First-principles data

| Crystal | Symmetry | System | Theory | Remark | Result | expt. |
|---|---|---|---|---|---|---|
| BiSbSe2Te | R3m | - | PBE+D3(BJ) | - | mean electron effective mass 0.12 m_e | - |
| HfMoS4 | P-4m2 | lattice parameters set to HfZrS4 values | PBEsol | doubtful | density of states within about 0.2 eV of the Fermi level 0.202 states/eV per atom; spin polarisation near the Fermi level 46.12 % | - |
| Zr4Al3C6 | P63/mmc | - | SevenNet-l3i5 (machine-learned potential) | - | volume 12.5 Å³/atom | - |
| Ge2SSe | Pmn21 | ε_biax = -0.8% in the (010) plane | rev-vdW-DF2 | - | longest distance from S to its first shell of neighbours 2.486 Å; strain normal to the (010) plane 0.293 % | - |
| W2Mo2SeTe7 | Pm | - | PBE+D3(BJ) | - | formation energy -0.21 eV/atom | - |
| MnCoNiPb | F-43m | lattice parameters set to MnCoNiSn values | PBEsol | - | net magnetic moment 1.23 μB/atom | - |
| Y2Co12As7 | P-6 | - | PBE | - | formation energy -0.46 eV/atom | - |
| cubic perovskite KMgF3 | Pm-3m | +1% biaxial strain in the (110) plane | PBE | - | density 2.977 g/cm³; mean distance to the nearest neighbour 2.194 Å; shortest distance from Mg to its first shell of neighbours 2.027 Å; longest distance from Mg to its first shell of neighbours 2.043 Å; strain normal to the (110) plane -0.595 % | unstrained KMgF3 (perovskite, Pm-3m): density = 3.15 g/cm³ (single crystal, 293 K, bulk density) |
| AlB5P6 | P-62m | - | rVV10 | - | hole mass (harmonic mean over directions) 0.687 m_e | - |
| V3NbC4 | Cmmm | - | PET-OMat-S (machine-learned potential) | - | bulk modulus 271 GPa | - |
| CsCl-type BeTi | - | - | PBEsol | without LO-TO splitting | highest zone-center phonon frequency 489 cm-1 | - |
| CuTe | P63/mmc | - | MS2 | - | density of states within about 0.2 eV of the Fermi level 0.465 states/eV per atom; mean Fermi velocity 7.782 10⁵ m/s | - |
| Hf2CN | C2/m | -3% uniaxial strain along [100] | PBE | - | calculated band gap 0.00 eV | - |
| SnGe | I-4m2 | at 4 GPa | PBEsol | - | volume 21.4 Å³/atom | - |
| GaBNAs | P3m1 | - | r2SCAN+rVV10 | - | volume 14.1 Å³/atom | - |
| In3GaN4 | P3m1 | - | vdW-DF-cx | - | volume 14.9 Å³/atom | - |
| LaMnPS | P4/nmm | at 8 GPa | LDA | - | net magnetic moment 0.38 μB/atom | - |
| TlI | P63/mmc | - | LDA | - | calculated smallest direct gap 2.438 eV | TlI (Cmcm): band gap = 2.79 eV |
| LiTaO3 | Cmcm | - | PBE | - | shear modulus (Hill average) 21.86 GPa; Young's modulus (Hill average) 59.32 GPa; Poisson's ratio (Hill average) 0.357; longitudinal speed of sound in a polycrystal 4.252 km/s; transverse speed of sound in a polycrystal 2.005 km/s | LiTaO3 (R3c): Young's modulus = 200 GPa (approximate value), longitudinal speed of sound = 6.16 km/s; LiTaO3 (trigonal, R3c): shear modulus = 92.02 GPa (298 K, Hill average of measured adiabatic single-crystal elastic constants), Poisson's ratio = 0.207 (298 K, Hill average of measured adiabatic single-crystal elastic constants), transverse speed of sound = 3.514 km/s (298 K, Hill average of measured adiabatic single-crystal elastic constants) |
| Sr2TeSeO6 | Pm | - | SevenNet-l3i5 (machine-learned potential) | - | volume 16.6 Å³/atom | - |
| calomel (HgCl) | - | - | r2SCAN+D3(BJ) | - | volume 27.2 Å³/atom | volume = 27.35 Å³/atom (diffraction) |
| B1 CdO | - | at 6 GPa | TPSS | - | calculated band gap 0.00 eV | CdO (Fm-3m) at ambient pressure: optical gap = 2.5 eV (direct) |
| Hf4S5Se3 | Cm | at 4 GPa | HSE06 | doubtful: the step to a band edge, which was taken from another method's bands, may not hold here | calculated smallest direct gap 0.991 eV | - |
| shandite Co3InSnS2 | - | ε_biax = +3% in the (11-20) plane | rev-vdW-DF2 | - | energy relative to the unstrained cell 16.85 meV/atom; mean in-plane stress, positive in tension 5.378 GPa | - |
| GaP | R-3m | (11-20) biaxial strain, ε∥ = +2%, ε⊥ = 0 | r2SCAN+D4 | - | static dielectric constant 12.6 | unstrained GaP (cubic, F-43m): static permittivity = 11.1 |
| Cu2GaAlO4 | C2/m | - | PBE | without LO-TO splitting | highest zone-center phonon frequency 704 cm-1 | - |
| HfSn2Te3S2Se | - | sheet, -0.5% biaxial strain in its plane | PBE | - | density of states within about 0.2 eV of the Fermi level 0.217 states/eV per atom; energy relative to the unstrained cell 0.446 meV/atom; mean in-plane stress, positive in tension -0.336 N/m | - |
| MnFe2Co2 | Fmmm | ε_biax = +1.5% in the (001) plane | PBEsol | - | density of states within about 0.2 eV of the Fermi level 1.223 states/eV per atom; spin polarisation near the Fermi level 5.24 %; largest spin moment on one atom 2.409 μB; mean in-plane stress, positive in tension 4.990 GPa | - |
| 4H-ZnS | - | ε_biax = +1.6% in the (10-10) plane | PBE | - | calculated smallest direct gap 2.085 eV | unstrained ZnS (4H, P63mc): band gap = 3.85 eV |
| Ge2SnN4 | Pm | - | PBEsol | - | volume 13.6 Å³/atom | - |
| Ga3AlN4 | Pm | - | PBE | - | hole mass (harmonic mean over directions) 0.559 m_e | - |
| ScInAlN3 | I4mm | - | PBEsol | - | calculated smallest direct gap 0.926 eV | - |